formula & space group & system & experiment & theory & remark & result \\
\hline
Ge2PdRu & Pmn21, no. 31 & +1.5% biaxial strain in the (100) plane & - & RPBE & - & volume 16.2 Å³/atom \\
GaO6TlZr2 & Amm2, no. 38 & - & - & PBE & doubtful: it includes the strain energy of another functional's geometry & formation energy -2.33 eV/atom \\
InAlN2 & R3m & -1.6% uniaxial strain along [0001] & - & PBE & - & mean transverse strain 0.382 % \\
O9Sn2Sr3Zr & P-3m1, no. 164 & - & - & AM05 & - & computed band gap 2.79 eV \\
NiO6Ti2Zn & R3, no. 146 & -3% uniaxial strain along [1-100] & - & PBE+U & - & net magnetic moment 0.20 μB/atom \\
AlNbO6Pb2 & P4/mmm, no. 123 & - & - & PBEsol & doubtful: it includes the strain energy of another functional's geometry & formation energy -2.26 eV/atom \\
marcasite-type OsSb2 & - & - & - & optB88-vdW & - & computed smallest direct gap 0.710 eV \\
CoFe4Ni3 & P4mm, no. 99 & +2.4% biaxial strain in the (100) plane & - & MEAM (force field) & - & energy relative to the unstrained cell 13.39 meV/atom; mean in-plane stress, positive in tension 7.554 GPa \\
AlGaO6Zn3 & R3m, no. 160 & +1.5% uniaxial strain along [0001] & - & PBEsol & - & computed smallest direct gap 1.204 eV \\
NiRu & R-3m, no. 166 & +1% biaxial strain in the (0001) plane & - & r2SCAN & - & density of states within about 0.2 eV of the Fermi level 1.213 states/eV per atom; mean Fermi velocity 4.027 10⁵ m/s; energy relative to the unstrained cell 4.216 meV/atom; mean in-plane stress, positive in tension 5.717 GPa \\
AlInN3Y & P3m1, no. 156 & - & - & GW (G0W0 from PBE) & - & computed smallest direct gap 2.491 eV \\
BaO6SrTi2 & P4/mmm, no. 123 & - & - & PET-OMAD-S (machine-learned potential) & - & lowest optical phonon at the zone centre (negative if imaginary) -135.1 cm⁻¹ \\
wurtzite CdTe & P63mc, no. 186 & - & CdTe (P63mc): band gap 1.47 eV (film, UV-Vis absorption) & LDA & - & computed band gap 0.68 eV \\
ScCuOTe & Pmm2 & - & - & PBEsol & - & longest distance from Te to its first shell of neighbours 2.526 Å \\
AlRh & R-3m, no. 166 & - & - & PBEsol & - & density of states within about 0.2 eV of the Fermi level 0.691 states/eV per atom; mean Fermi velocity 5.339 10⁵ m/s; energy relative to the P3m1 structure -335.5 meV/atom \\
gray tin (Sn) & - & - & C11 69 GPa (gray tin, 300 K), C12 29 GPa (diamond), C44 36.2 GPa (semiconducting form) & CHGNet 0.3.0 (machine-learned potential) & - & elastic constant C11 38.18 GPa; elastic constant C12 44.79 GPa; elastic constant C44 -9.76 GPa \\